At the PBE level, monoclinic ordered In0.5Ga0.25Al0.25N in Cm shows an electron band mass of 0.10 m_e. At the PBEsol level, brookite (TiO2) (-0.5% biaxial strain in the (001) plane) shows an electron band mass of 1.39 m_e. As measured, unstrained TiO2 (anatase, I41/amd) has an electron mass of 1 m_e (approximate). At the r2SCAN+rVV10 level, ferroelectric orthorhombic ZrO2 (+1.6% uniaxial strain along [001], other dimensions held) (remark: doubtful) shows an electron band mass of 1.89 m_e. According to LDA, trigonal ordered CuAl0.5Ga0.5O2 in P-3m1 has an electron band mass of 0.55 m_e. According to LDA, rhombohedral ordered Rb0.5Li0.5NbO3 in R3 (remark: doubtful: this method may have relaxed the cell to another structure than the given one) has an electron band mass of 3.25 m_e. At the r2SCAN level, triclinic Sr2CrN3 in P-1 (at 6 GPa) shows an electron band mass of 1.27 m_e. At the LDA level, orthorhombic ScTaO4 in Cmc2_1 (remark: doubtful) shows an electron band mass of 2.12 m_e. At the GFN1-xTB (tight binding) level, monoclinic ordered Hf0.25Ti0.75O2 in Cm (+1% biaxial strain in the (100) plane) shows an electron band mass of 2.77 m_e. According to PBEsol, paraelectric LiNbO3 in R-3c (remark: doubtful) has an electron band mass of 0.57 m_e. According to PBE, cubic ordered Al0.75Ga0.25As in P-43m has an electron band mass of 0.14 m_e. At the r2SCAN level, monoclinic CdSnO3 in C2/m (+1.2% uniaxial strain along [010]) shows an electron band mass of 0.21 m_e. According to rVV10, Li3AlGa2S3Se3 in Cm (remark: doubtful) has an electron band mass of 0.42 m_e. At the PBEsol level, rhombohedral ordered Sn0.5Si0.5O2 in R-3m shows an electron band mass of 0.54 m_e. At the PBEsol level, trigonal ordered Al0.25Ga0.75N in P3m1 (-1.5% uniaxial strain along [11-20]) shows an electron band mass of 0.21 m_e. At the PBEsol level, rhombohedral LiBiTi2O6 in R3 (+1.5% biaxial strain in the (0001) plane) (remark: doubtful) shows an electron band mass of 0.89 m_e. At the r2SCAN level, trigonal ordered Sn0.125Si0.875C in P3m1 shows an electron band mass of 0.39 m_e. At the revPBE level, tetragonal Ge2CO2 in I-4m2 shows an electron band mass of 0.28 m_e. At the PBE level, Ta2O5 in Pbam (+2.4% biaxial strain in the (010) plane, other dimensions held) (remark: doubtful) shows an electron band mass of 0.99 m_e. According to r2SCAN, BaCaTi2O6 in Pm has an electron band mass of 0.73 m_e. At the r2SCAN+rVV10 level, monoclinic ordered Rb2Zn0.5Hg0.5Cl4 in Pm (on the lattice of Cs4ZnHgCl8) shows an electron band mass of 0.88 m_e. According to PBEsol, cubic ordered Ba0.875Ca0.125HfO3 in Pm-3m has an electron band mass of 0.47 m_e. At the PBEsol level, rhombohedral ordered Mg0.5Cd0.5Sn0.5Ge0.5O3 in R3 shows an electron band mass of 0.23 m_e. According to PBEsol, ScGa2Al3N6 in P3m1 has an electron band mass of 1.03 m_e. At the PBEsol level, ZnAl2O4 spinel in Fd-3m (-2.4% biaxial strain in the (001) plane) shows an electron band mass of 0.35 m_e. According to PBE+D3(BJ), trigonal ordered Cd0.5Hg0.25Zn0.25S in P3m1 (-0.8% biaxial strain in the (0001) plane) has an electron band mass of 0.09 m_e. At the PBEsol level, monoclinic ordered Mg0.5Zn0.5WO4 in P2 shows an electron band mass of 1.68 m_e. At the WC level, hexagonal La2O3 in P-3m1 (-1% biaxial strain in the (0001) plane) (remark: doubtful) shows an electron band mass of 1.33 m_e. At the r2SCAN+D3(BJ)-ATM level, orthorhombic ZrSnHf2Si4O16 in Immm (-2.4% biaxial strain in the (001) plane) shows an electron band mass of 0.75 m_e. According to PBEsol, 15R-SiC (+0.5% uniaxial strain along [0001]) has an electron band mass of 0.35 m_e. Measurements on unstrained SiC (15R, R3m) find an electron mass of 1 m_e. At the LAK level, monoclinic ordered In0.75Al0.25P in Pm (on the lattice of In3AlAs4) shows an electron band mass of 0.09 m_e. At the PBEsol level, orthorhombic Cd2ZnTe3 in Imm2 (-2% biaxial strain in the (010) plane) shows an electron band mass of 0.07 m_e. At the r2SCAN level, InGaZnO4 in R3m (+0.75% biaxial strain in the (0001) plane) shows an electron band mass of 0.21 m_e. Experimentally, unstrained InGaZnO4 (R-3m) has an electron mass of 0.2 m_e (Seebeck coefficient against carrier density).